Formula	Space group	System	Functional	Remark	Result	experiment
Lu2O2S	P-3m1	-	DD-RSH-CAM	-	computed band gap 4.9 eV	band gap = 4.48 eV (powder, diffuse reflectance)
TiSnS4	P3m1	-1% biaxial strain in the (0001) plane	r2SCAN+D3(BJ)	without LO-TO splitting	highest zone-center phonon 388 cm⁻¹	-
Hf3Ag	P4/mmm	-	PBEsol	-	lowest optical phonon at the zone centre (negative if imaginary) 88.43 cm⁻¹; resistivity from phonons at 300 K (in the basal plane) 32.59 μΩ cm; resistivity from phonons at 300 K (along c) 54.49 μΩ cm; electron-phonon coupling constant λ 0.387; electrons' mean free path at 300 K 5.026 nm	-
Mg3RuGa3Ge2	P-62m	-	MACE-MPA-0 (machine-learned potential)	without LO-TO splitting	highest zone-center phonon 202 cm⁻¹	-
BaAg2Br8	I422	-1% uniaxial strain along [110]	PET-MAD-S 1.6 (machine-learned potential)	doubtful: it relaxed to a cell whose proportions differ from the given one's by over 8%	energy relative to the unstrained cell 0.222 meV/atom; uniaxial stress, positive in tension -0.210 GPa	-
K2UO4	I4/mmm	-	r2SCAN+D3(BJ)	-	computed smallest direct gap 2.299 eV	-
orthorhombic Ta3N5	-	+1.5% biaxial strain in the (010) plane	mTASK	-	computed band gap 1.8 eV	-
SrHfPdAs2	I-4m2	-	PET-OMat-S (machine-learned potential)	-	shear modulus (Hill average) 15.07 GPa; Young's modulus (Hill average) 41.72 GPa; elastic constant C11 94.99 GPa; elastic constant C12 55.81 GPa; elastic constant C13 44.97 GPa; elastic constant C33 70.28 GPa	-
Ba2Zn3Sn	Pmm2	-	PBEsol	-	phonon-limited resistivity at 300 K 71 μΩ cm	-
MoNi2	Fd-3m	-	WC	-	density of states within about 0.2 eV of the Fermi level 1.327 states/eV per atom	-
RhCu2Zn4	I4/mmm	on the lattice of RhPt2Zn4	LDA	-	computed band gap 0.0 eV	-
Eu2CuZn	R3m	-	optPBE-vdW	-	formation energy -0.2 eV per atom	-
AlNbO4	P2/c	-	LDA	-	electron effective mass 1.36 electron masses	-
HfGe4SiN8	R3m	-	PET-OMat-S (machine-learned potential)	-	lowest optical phonon at the zone centre (negative if imaginary) 88.09 cm⁻¹; mean lattice thermal conductivity at 300 K 5.424 W/(m K); lattice thermal conductivity across the c axis at 300 K 4.292 W/(m K); lattice thermal conductivity along the c axis at 300 K 7.688 W/(m K); mean lattice thermal conductivity at 300 K with a single isotope of each element 5.519 W/(m K)	-
BaMoN2	P4/nmm	-	PBEsol	-	formation energy -0.6 eV per atom	-
CsK2BiO4	I-42m	at 5 GPa	r2SCAN	-	volume 20 Å³ per atom	-
Co2Pd5Pt	I4/mmm	-	PBEsol	-	bulk modulus 215 GPa	-
NiPtH6	R-3	-	LAK	doubtful: it includes the strain energy of another functional's geometry	formation energy 0.1 eV per atom	-
Nb4Pt	R-3m	-	LDA	-	volume 17 Å³ per atom	-
CaVSb2	R3m	-	MACE-MPA-0 (machine-learned potential)	doubtful: it relaxed to a cell whose proportions differ from the given one's by over 8%	shear modulus (Hill average) 16.28 GPa; Young's modulus (Hill average) 43.81 GPa; elastic constant C11 60.89 GPa; elastic constant C12 34.59 GPa; elastic constant C13 42.48 GPa; elastic constant C33 66.19 GPa	-
MgZn3O4	P-4m2	-	LDA	-	formation energy -2.0 eV per atom	-
CuBr3	R-3m	on the lattice of AgBr3	HSE06	without LO-TO splitting	highest zone-center phonon 164 cm⁻¹	-
Ta4GaZnC2	P-6m2	-	PBEsol	-	volume 14 Å³ per atom	-
Na2CaHfTe4	P2/m	-	PET-MAD-S 1.6 (machine-learned potential)	-	volume 30 Å³ per atom	-
Ba3SrSi2S8	C2	-	HSE06	-	computed smallest direct gap 4.275 eV; shear modulus (Hill average) 16.16 GPa; Young's modulus (Hill average) 41.60 GPa; Poisson's ratio (Hill average) 0.287; longitudinal speed of sound in a polycrystal 3.953 km/s; transverse speed of sound in a polycrystal 2.162 km/s	-
Pb2ClF5	I4mm	-	HSE06	-	lowest optical phonon at the zone centre (negative if imaginary) -35.81 cm⁻¹	-
Y3AgGa2	P4/mmm	-	r2SCAN	-	lowest optical phonon at the zone centre (negative if imaginary) 71.63 cm⁻¹	-
Sn6Se2Te3S	C2	-	HSE06	doubtful: the cell isn't fully relaxed	volume 30 Å³ per atom	-
CaMg2CdO4	Cmmm	+1.5% biaxial strain in the (001) plane	PBEsol	-	volume 12 Å³ per atom	-
BaSr4O5	C2/m	-	PBE0-1/3	-	computed smallest direct gap 5.926 eV	-
YPO2S	P3m1	-	RS-DDH	-	computed band gap 3.2 eV	-
Hf2PtSe6	R-3	-	LDA	-	electron effective mass 0.51 electron masses	-